Compound, Space group, System, Method, Remark, Result, experimental value
Ag2CdZrO4, I-4, -, DFT (r2SCAN), -, hole effective mass (harmonic mean over directions) 2.351 m_e, -
NSiTi2, R-3m, -, rVV10, -, atomic volume 12.8 Å³ per atom, -
Ba3Al2MoO9, P-3m1, at 6 GPa, hybrid DFT (HSE06), -, ΔV/V0 -3.566 %, -
TiMoCu, P4/nmm, +1.5% biaxial strain in the (100) plane, LAK, -, density of states N(E) averaged over approximately EF ± 0.2 eV 0.471 states/eV per atom, -
ordered Mg0.5Zn2.5Y2Mn, I4mm, -, hybrid DFT (HSE06), -, heat of formation -0.23 eV per atom, -
ordered Sn0.25Si0.75, P-3m1, uniaxial strain ∥ [0001]: +1.5%, PBE0, -, computed E_gap 1.02 eV, -
ordered Ge0.5Si2.5N4, F-43m, -, DFT (PBEsol), -, atomic volume 8.5 Å³ per atom, -
Cu2ZnSiS2Se2, Fmm2, -, hybrid DFT (HSE06), -, computed E_gap 1.97 eV, -
BaBr2H, P2/m, -, N12, -, atomic volume 28.6 Å³ per atom, -
Sr2Pd2SbAs, C2/m, -, PET-OMAD-S (machine-learned potential), -, bulk modulus B 63 GPa, -
Ag2GeS4Zn, Pc, -, BEEF-vdW, -, heat of formation -0.44 eV per atom, "Ag2GeS4Zn (phase not stated): formation enthalpy = -448.9 kJ/mol (298.15 K, from equilibrium with GeS, Ge and ZnS, extrapolated from about 500 K, EMF of galvanic cells)"
Al2B2BaO7, R32, -, SevenNet-0+D3(BJ) (machine-learned potential), -, atomic volume 15.1 Å³ per atom, -
K2CaZnSTe2, Cm, -, PBEsol+D3(BJ), -, heat of formation -1.12 eV per atom, -
Bi2STeCl2, P3m1, +1% uniaxial strain along [0001], HSE06+D3, -, length of lattice vector a 4.132 Å; c lattice constant 12.77 Å; crystallographic density Dx 5.706 g/cm^3; avg. NN distance rNN 2.872 Å; shortest S nearest-neighbour distance 2.728 Å; largest S–ligand distance in the first coordination shell 2.728 Å, -
Ta2Ti3Mn, R-3m, -, MACE-MPA-0 (machine-learned potential), -, stiffness matrix element C44 48.53 GPa; isotropic Poisson ratio (VRH) 0.339; vL (polycrystal) 5.077 km s⁻¹; vt (polycrystal) 2.508 km s⁻¹; Debye temperature (elastic) 332.3 K, -
α-Ti, -, -, GFN1-xTB (tight binding), -, atomic volume 18.3 Å³ per atom, volume = 17.64 Å³/atom (diffraction)
Br6Li2PTl, R-3, -, GAM, -, heat of formation -0.87 eV per atom, -
ordered CsLaZn0.5Cd0.5Se3, Amm2, -, hybrid DFT (HSE06), -, computed E_gap 3.06 eV, -
Al2BP3, P3m1, -1.5% biaxial strain in the (0001) plane, DFT (r2SCAN), -, E_strain 5.395 meV per atom; mean biaxial stress (tension positive) -3.301 GPa, -
AlAsGeSe, P3m1, -, r2SCAN+D3(BJ), -, heat of formation -0.45 eV per atom, -
GeMgO3 ilmenite, -, -3% isotropic strain within the (10-10) plane, MACE-MPA-0+D3(BJ) (machine-learned potential), without LO-TO splitting, top zone-centre optical mode 728 1/cm, "unstrained GeMgO3 (R-3): highest zone-centre phonon = 722 cm⁻¹ (powder, Raman and infrared spectroscopy)"
ordered MgSe0.75Te0.25, Cm, uniaxial strain ∥ [010]: -1%, DFT (r2SCAN), -, largest Mg–ligand distance in the first coordination shell 2.759 Å; average Poisson strain 0.337 %, -
ordered Mn3In0.5Ga0.5C, Fm-3m, uniaxial strain ∥ [001]: -1%, DFT (r2SCAN), without LO-TO splitting, top zone-centre optical mode 655 1/cm, -
TiNbGe, I4/mmm, -, PET-OMat-S (machine-learned potential), -, bulk modulus B 139 GPa, -